Simulation summary

Ti4Co3Ni5Sn4 (P-43m), on the lattice of V4Co3Ni5Sn4 by PBEsol (remark: doubtful: the average over energy may be far from the value at the Fermi level itself, and can even change the other way) → electronic DOS in a window of about ±0.4 eV centered on the Fermi energy 0.855 states/eV per atom
Y2InGaO6 (P-6m2), at 8 GPa by PBEsol → dilatation ΔV/V -4.356 %
Ir3Cd3AlAs (Pmm2, orthorhombic) by r2SCAN+rVV10 → computed energy gap 0.0 eV
SnS2 (I-42d, tetragonal) by LDA → cell parameter a 5.357 Å, length of lattice vector c 10.43 Å, density 4.055 g/cc, average nearest-neighbor distance ⟨dNN⟩ 2.396 Å, minimum first-shell distance around S 2.396 Å, distance from sulfur to the furthest atom in its first coordination sphere 2.396 Å [measured: SnS2 (hexagonal, P-3m1): density = 4.5 g/cm³]
NaBBr4 (Cmcm, orthorhombic) by PBE0 → computed Eg^dir 6.418 eV
HfSi3O8 (Fmm2, orthorhombic) by PBE → computed energy gap 4.8 eV
YNb (Cm), -3% uniaxial strain along [100] by MACE-MPA-0 (machine-learned potential) (remark: doubtful: it relaxed to a cell whose proportions differ from the given one's by over 8%) → cell volume per atom 25 Å³ per atom
ZrS2 (P2_1/c, monoclinic) by PBEsol → E_form -1.6 eV per atom [measured: ZrS2 (hexagonal, P-3m1): formation enthalpy = -577.4 kJ/mol (298 K)]
B1 HfN by PBEsol → E_form -2.0 eV per atom [measured: formation enthalpy = -373.6 kJ/mol (cubic, 298 K)]
LaIrIn5 (P4/mmm), +0.8% biaxial strain in the (001) plane by PBEsol → cell volume per atom 24 Å³ per atom
PbHgSeTe (P6_3mc, hexagonal), +1.6% biaxial strain in the (0001) plane by PET-OMAD-S+D3(BJ) (machine-learned potential) → cell volume per atom 33 Å³ per atom
Pb2SnTiO6 (R3m, rhombohedral) by PBE+rVV10L → conduction-band effective mass 0.95 m₀
L12 ScAl3 by PBE → C44 69.54 GPa, VRH Poisson's ratio 0.189, longitudinal wave velocity of the polycrystalline aggregate 7.673 km s⁻¹, transverse elastic wave velocity in the polycrystal 4.754 km s⁻¹, ΘD (elastic) 603.4 K [measured: Poisson's ratio = 0.201]
Co3TeO6 (R3, rhombohedral) by r²SCAN (remark: not the ground state) → magnetization M 0.9 μ_B/atom
HfZr2TiO8 (Pm, monoclinic), +3% biaxial strain in the (001) plane by PBEsol → directional harmonic mean hole mass ⟨1/mh*⟩⁻¹ 2.507 m₀, strain-induced change in total energy 10.48 meV per atom, average in-plane stress (σxx + σyy)/2 (tensile > 0) 2.908 GPa
GeSiO4 (Cmmm, orthorhombic), +1.5% uniaxial strain along [100] by PBE0@PBE → computed Eg^dir 5.718 eV
CsRbPtCl3Br3 (R3m, rhombohedral) by PET-MAD-S 1.6 (machine-learned potential) → bulk modulus B0 12 GPa
β-Si3N4, +0.8% biaxial strain in the (11-20) plane by PBEsol → strain perpendicular to the (11-20) plane -0.595 %
ZnSnO2 (P4mm) by rev-vdW-DF2 → lowest zone-centre optic mode frequency (negative when imaginary) 145.9 cm-1
Pt4SiHf3 (Pm, monoclinic) by PET-MAD-S 1.6 (machine-learned potential) → lowest zone-centre optic mode frequency (negative when imaginary) 45.16 cm-1
Li6CoSn2 (P-62m, hexagonal), on the lattice of Li6CoBi2 by PBEsol → degree of spin polarisation around EF -62.40 %, maximum spin magnetic moment on a single atom 1.429 Bohr magnetons
Sn2S3Se (P3m1, trigonal), -0.5% biaxial strain in the (0001) plane by PBE+D3(BJ) → conduction-band effective mass 0.34 m₀
SnHfO2S (P4/mmm, tetragonal), at 4 GPa by GLLB-SC → conduction-band effective mass 0.16 m₀
Cd2SSe (Amm2, orthorhombic) by rev-vdW-DF2 → E_form -0.4 eV per atom